Simulation summary

- RbAg2SbS4 (P3221), on the r2SCAN+rVV10 structure: LC-ωPBE calculated band gap 6.62 eV
- KCu3S2 (C2/m): MS2 volume 17.5 Å³/atom; vs lab value: volume 18.23 Å³/atom (diffraction)
- CoP3 (Im-3): r2SCAN+D4 elastic constant C33 352 GPa, elastic constant C44 127 GPa, elastic constant C66 127 GPa
- rock-salt NaCl: PBE lattice constant a 5.696 Å; vs lab value: a = 5.63 Å (NaCl type, 298 K)
- orthopyroxene-type MnGeO$_{3}$: revPBE lattice constant a 5.602 Å, lattice constant b 19.680 Å, lattice constant c 9.588 Å; vs lab value: a = 5.437, b = 19.245, c = 9.228 Å (diffraction, on the paper's own axes)
- scheelite-type BaWO4 (I41/a): MS2 elastic constant C33 81.3 GPa, elastic constant C44 26.7 GPa, elastic constant C66 34.1 GPa
- Zr5Pb3 (P63/mcm): r2SCAN volume 23.6 Å³/atom; vs lab value: volume 23.04 Å³/atom (diffraction)
- Ag$_{7}$PbP$_{3}$S$_{12}$ (P2$_{1}$/c, #14): r2SCAN+D4 formation energy -0.31 eV/atom
- skutterudite CoAs$_{3}$ (Im-3, #204): r2SCAN lattice constant a 8.199 Å; vs lab value: a = 8.206 Å (skutterudite, 298 K)
- CsGdHgSe$_{3}$ (Cmcm, #63): HSE06+D3 lattice constant a 4.219 Å, lattice constant b 15.475 Å, lattice constant c 10.985 Å; vs lab value: a = 4.238, b = 15.73, c = 11.011 Å (153 K, diffraction, on the paper's own axes)
- KZn4(BO3)3 (P2/c): rVV10 formation energy -2.06 eV/atom
- Fe$_{2}$B$_{2}$O$_{5}$ (P-1, #2): LDA volume 9.1 Å³/atom
- LuCo$_{3}$B$_{2}$ (P6/mmm, #191): vdW-DF3-opt2 formation energy -0.55 eV/atom
- Li$_{2}$SiO$_{3}$ (Cmc2$_{1}$, #36): r2SCAN+rVV10 calculated band gap 6.05 eV
- Zr2Ga (I4/mcm): HSEsol formation energy -0.54 eV/atom; vs lab value: formation enthalpy -160.2 kJ/mol (powder, high-temperature direct synthesis calorimetry)
- CsInCl3 (I4/m): BLYP volume 37.2 Å³/atom
- In$_{6}$S$_{7}$ (P2$_{1}$/m, #11): BEEF-vdW calculated band gap 0.51 eV; vs lab value: band gap 0.75 eV (intrinsic dark conductivity)
- Ba$_{2}$BiFeS$_{5}$ (Pnma, #62): HSE06 Debye temperature 218 K
- beta-Ge$_{3}$N$_{4}$: r2SCAN calculated band gap 2.67 eV
- TlBiS$_{2}$ (R-3m, #166), structure relaxed with r2SCAN+rVV10: r2SCAN0 calculated least direct gap 1.57 eV; vs lab value: band gap 0.4 eV
- rock-salt VN: vdW-DF3-opt2 bulk modulus 333 GPa; vs lab value: VN (Fm-3m): bulk modulus 267.7 GPa (film, from elastic constants measured by line-focus acoustic microscopy)
- hexagonal InGaO$_{3}$: HSE06+D3 calculated least direct gap 3.71 eV; vs lab value: InGaO3 (β-Ga2O3 type, C2/m): band gap 3.3 eV (approximate)
- BeSO4 (I-4): PBE formation energy -1.81 eV/atom; vs lab value: formation enthalpy -1205.2 kJ/mol (alpha)
- PbFe$_{12}$O$_{19}$ (P6$_{3}$/mmc, #194): BLYP net magnetic moment 0.62 μB/atom; vs lab value: saturation moment per atom 0.613 μB (magnetoplumbite, low temperature)
- wurtzite AlN: r2SCANh elastic constant C33 390 GPa, elastic constant C44 126 GPa, elastic constant C66 138 GPa; vs lab value: C33 389 GPa, C44 118 GPa, C66 135 GPa (wurtzite, 300 K)
- GdFeO3 (Pnma): revPBE+D3 (remark: of the electrons alone, at long wavelengths) refractive index 3.33, birefringence 0.162
- c-BN: LAK elastic constant C33 825 GPa, elastic constant C44 465 GPa, elastic constant C66 465 GPa; vs lab value: C44 480 GPa (cubic)
- jamesonite Pb$_{4}$FeSb$_{6}$S$_{14}$: vdW-DF3-opt2 volume 23.3 Å³/atom; vs lab value: volume 24.27 Å³/atom (296 K, diffraction)
- KEuSiS$_{4}$ (P2$_{1}$, #4): PBE net magnetic moment 0.86 μB/atom
- CeOs4P12 (Im-3): HSE06+D3 bulk modulus 216 GPa; vs lab value: bulk modulus 150 GPa (filled skutterudite, LaFe4P12 type, x-ray diffraction)
- SrIn2O4 (Pnma): HSE06+D3 lattice constant a 9.734 Å, lattice constant b 3.243 Å, lattice constant c 11.417 Å; vs lab value: a = 9.809, b = 3.265, c = 11.449 Å (diffraction, on the paper's own axes)
- Rb$_{2}$In$_{2}$(Te$_{4}$O$_{10}$)(TeO$_{3}$)$_{2}$ (P-1, #2), structure relaxed at the r²SCAN level: G0W0 from PBE calculated least direct gap 4.96 eV